PBEsol run on Al6PSb5 [#47], at 1.5 GPa finished: volume per atom = 20.2 Å3/atom
r2SCAN+D3(BJ) run on C5H14ClN3 [#14], at 8 GPa (remark: doubtful: the cell isn't fully relaxed) finished: volume per atom = 6.5 Å3/atom; vs experiment: C5H14ClN3 (P21/c) at ambient pressure: volume = 8.91 Å³/atom (120 K, diffraction)
HSE06+D3(BJ) run on C3H6S [#14], at 1.5 GPa finished: calculated energy gap = 2.84 eV
PBEsol+U run on YCuO3 [#167] finished: volume per atom = 10.5 Å3/atom
r2SCAN run on ordered YP0.2As0.8 [#71] finished: density of states N(E) averaged over approximately EF ± 0.2 eV = 0.075 states/eV per atom
HSE06 run on Pb2H3Br [#164] finished: calculated smallest direct gap = 2.360 eV
N12 run on Fe5PtNi6 [Cmmm] (remark: doubtful: it includes the strain energy of another functional's geometry) finished: ΔEf = -0.05 eV/atom
PBEsol run on KTaO2 [#194] finished: calculated energy gap = 1.02 eV
HSE06 run on MgTiF6 [P-31c], +3% uniaxial strain along [0001] finished: volume per atom = 12.8 Å3/atom
r2SCAN run on Ni9AlSn2 [#123] (remark: doubtful: a missing or small moment may come from starting with too little spin, or none) finished: density of states N(E) averaged over approximately EF ± 0.4 eV = 0.868 states/eV per atom
PBEsol+D3 run on C16F8I2 [P21/c], at 4 GPa finished: calculated energy gap = 1.96 eV
HSE06 run on MgZrIn [#129] finished: volume per atom = 22.8 Å3/atom
PBEsol run on LuB2C2 [#127], at the lattice parameters of YB2C2 finished: density of states N(E) averaged over approximately EF ± 0.2 eV = 0.168 states/eV per atom
MACE-MPA-0 (machine-learned potential) run on YAuCu4 [#216] (remark: without LO-TO splitting) finished: highest phonon wavenumber at q = 0 (without LO–TO splitting) = 238 cm-1
r2SCAN run on La2Co2NiPt [#51], 100% unlike-species pairs, Pmma ordering finished: net spin moment = 0.50 Bohr magnetons per atom
PBEsol run on Cd5HgO6 [#12] finished: density of states N(E) averaged over approximately EF ± 0.4 eV = 0.290 states/eV per atom